formula, symmetry, case, theory, remark, result, observed
perovskite O3SnSr, "Pnma, no. 62", "Cr_{Sn}, site fraction 1/8", HSE06, doubtful, calculated maximum gap around the Fermi energy 2.696 eV, "undoped O3SnSr (orthorhombic perovskite, Pnma): band gap 4.27 eV (indirect)"
ZrF4, I41/amd, "Sb substituting for Zr, 1 in 8", DD-RSH-CAM, -, calculated maximum gap around the Fermi energy 4.460 eV; calculated energy gap between occupied and unoccupied states 3.972 eV; total magnetization of the cell 1 μ_B; largest local spin magnetic moment μ_spin 0.290 μ_B, -
tetragonal Br6NaRb2Sc, "I4/m, no. 87", "H_{i}^{0}, supercell of 30 atoms", GAM, -, calculated maximum gap around the Fermi energy 2.152 eV; calculated energy gap between occupied and unoccupied states 2.152 eV, -
CdMn2Br6, -, "neutral Cd vacancy in a sheet, 36-atom cell", HSEsol, -, calculated maximum gap around the Fermi energy 3.452 eV; total magnetization of the cell 38 μ_B; largest local spin magnetic moment μ_spin 4.583 μ_B, -
tetragonal Ca3MgO4, "P4/mmm, no. 123", "Vac_{Ca}^{0} (site 2 of 2), supercell of 32 atoms", HSE06, -, calculated maximum gap around the Fermi energy 3.920 eV; calculated energy gap between occupied and unoccupied states 0.000 eV; total magnetization of the cell 2 μ_B; largest local spin magnetic moment μ_spin 0.693 μ_B, -
rhombohedral BiO6ScSr2, "R-3, no. 148", "Ba_{Sr}, site fraction 1/8", M06-SX, -, calculated maximum gap around the Fermi energy 4.405 eV; calculated energy gap between occupied and unoccupied states 4.405 eV, -
trigonal MoS3Se5W3, "P3m1, no. 156", -, rev-vdW-DF2, -, calculated maximum gap around the Fermi energy 0.511 eV; calculated energy gap between occupied and unoccupied states 0.511 eV, -
Mo2STe3, -, "As substituting for Te (site 2 of 3) in a sheet, 1 in 18", PBEsol, -, calculated maximum gap around the Fermi energy 0.993 eV; calculated energy gap between occupied and unoccupied states 0.000 eV, -
rhombohedral Al5GaInP7, "R3m, no. 160", -, r2SCAN, -, calculated maximum gap around the Fermi energy 1.405 eV; calculated energy gap between occupied and unoccupied states 1.405 eV, -
Rb4PbBr6, R-3c, "Se substituting for Br, 8.33% Se", HSE06, -, calculated maximum gap around the Fermi energy 3.077 eV; calculated energy gap between occupied and unoccupied states 1.031 eV; total magnetization of the cell 1 μ_B; largest local spin magnetic moment μ_spin 0.437 μ_B, -
tetragonal Ba3O5Si, "I4/mcm, no. 140", "Pt_{Si}, site fraction 1/4", r2SCAN, -, calculated maximum gap around the Fermi energy 1.784 eV; calculated energy gap between occupied and unoccupied states 0.487 eV, -
orthorhombic CaS4Sr3, "Cmmm, no. 65", "Te_{S} (next to 1 Ca and 5 Sr), site fraction 1/16", M06-SX, -, calculated maximum gap around the Fermi energy 3.304 eV; calculated energy gap between occupied and unoccupied states 3.304 eV, -
CaGeO3 perovskite, Pnma, "Br substituting for O (5-fold site), 1 in 24", r2SCAN, -, calculated maximum gap around the Fermi energy 2.168 eV; calculated energy gap between occupied and unoccupied states 0.000 eV, -
BeGePAs, I212121, -, DD-r2SCANH, -, calculated maximum gap around the Fermi energy 1.459 eV; calculated energy gap between occupied and unoccupied states 1.459 eV, -
α-cristobalite GeO2, "P4_12_12, no. 92", "Br_{O}, site fraction 1/16", DD-r2SCANH, doubtful, calculated maximum gap around the Fermi energy 3.606 eV, "undoped GeO2 (rutile, P42/mnm): band gap 4.68 eV"
orthorhombic MgO4Y2, "Imma, no. 74", -, HSE06, -, calculated maximum gap around the Fermi energy 5.212 eV; calculated energy gap between occupied and unoccupied states 5.212 eV, -
NaNiAsO4, R-3, "Cl substituting for O (3-fold site), 1 in 24", HISS, -, calculated maximum gap around the Fermi energy 2.390 eV; calculated energy gap between occupied and unoccupied states 2.390 eV; total magnetization of the cell 11 μ_B; largest local spin magnetic moment μ_spin 1.778 μ_B, -
orthorhombic AlCuSSe, "I2_12_12_1, no. 24", "Cl_{S}, site fraction 1/8", PBEsol+D3(BJ), -, calculated maximum gap around the Fermi energy 1.245 eV; calculated energy gap between occupied and unoccupied states 0.000 eV, -
Ruddlesden-Popper F7K3Ni2, -, "Ba_{K} (9-fold site), site fraction 1/6", DD-r2SCANH, not the ground state, calculated maximum gap around the Fermi energy 6.359 eV; calculated energy gap between occupied and unoccupied states 0.000 eV; total magnetization of the cell 7 μ_B; largest local spin magnetic moment μ_spin 1.751 μ_B, -
orthorhombic MgN2Si, "Pna2_1, no. 33", "Ir_{Si}, site fraction 1/8", PBE0, -, calculated maximum gap around the Fermi energy 2.341 eV; calculated energy gap between occupied and unoccupied states 2.341 eV; total magnetization of the cell 1 μ_B; largest local spin magnetic moment μ_spin 0.409 μ_B, undoped MgN2Si (Pna21): band gap 5.6 eV (X-ray emission and absorption)
trigonal CdHg3S6Zn2, "P3m1, no. 156", -, r2SCAN+D4, -, calculated maximum gap around the Fermi energy 0.626 eV; calculated energy gap between occupied and unoccupied states 0.626 eV, -
SrUSe2O8, P-1, "S substituting for O (site 5 of 8), 1 in 16", r2SCAN, -, calculated maximum gap around the Fermi energy 2.013 eV; calculated energy gap between occupied and unoccupied states 2.013 eV, -
tetragonal BaSe2Zn, "P4_2/m, no. 84", "Sb_{Zn}, site fraction 1/8", HSE12, -, calculated maximum gap around the Fermi energy 1.300 eV; calculated energy gap between occupied and unoccupied states 1.300 eV; total magnetization of the cell 1 μ_B; largest local spin magnetic moment μ_spin 0.330 μ_B, -
beta-GaTe, -, "Ta_{Te}, site fraction 1/16", HSE06+D3(BJ), -, calculated maximum gap around the Fermi energy 0.435 eV; calculated energy gap between occupied and unoccupied states 0.000 eV, "GaTe (P63/mmc): smallest direct gap 1.45 eV (film, optical transmission)"